Compound	Space group	experiment	Method	Cell volume per atom [Å³/atom]
rhombohedral ordered Sc0.5Al0.5N	R3m	-	GGA-PBE	13
gamma-CuBr	-	volume = 23.03 Å³/atom (diffraction)	CHGNet 0.3.0 (machine-learned potential)	23